WMoSi2C4 [P3m1], +2% uniaxial strain along [0001] / optB88-vdW / volume per atom 11.7 A^3/atom
TiAu4 [I4/m], +0.8% biaxial strain in the (110) plane / r2SCAN meta-GGA / volume per atom 17.1 A^3/atom
CrB-type YSi [Cmcm], -3% uniaxial strain along [010] / r2SCAN meta-GGA / volume per atom 21.3 A^3/atom
fcc Ir / GFN1-xTB (tight binding) / volume per atom 15.3 A^3/atom; vs observed: volume 14.15 Å³/atom (diffraction)
SrCu<sub>2</sub>Al [R-3m, #166] / DFT (PBEsol) / volume per atom 20.6 A^3/atom
Sc<sub>3</sub>GaO [Pm-3m, #221] / DFT (PBEsol) / volume per atom 15.9 A^3/atom
Zn6SeSTe4 [I222], (010) plane strained biaxially by -0.8% / r2SCAN+rVV10 / volume per atom 23.0 A^3/atom
MgCd2HgTe4 [P-42m], at 2 GPa / MACE-MPA-0 (machine-learned potential) / volume per atom 34.6 A^3/atom
ZnSiN<sub>2</sub> [I-42d, #122], at 2.5 GPa / r2SCAN meta-GGA / volume per atom 10.1 A^3/atom
Ga<sub>4</sub>AlAs<sub>2</sub>Sb<sub>3</sub> [Imm2, #44] / PET-OMat-S (machine-learned potential) / volume per atom 27.4 A^3/atom
GaAl<sub>4</sub>Sb<sub>2</sub>N<sub>3</sub> [C2, #5] / r2SCAN meta-GGA / volume per atom 16.3 A^3/atom
La3Sb2Te [P-3m1] / DFT-LDA / volume per atom 32.5 A^3/atom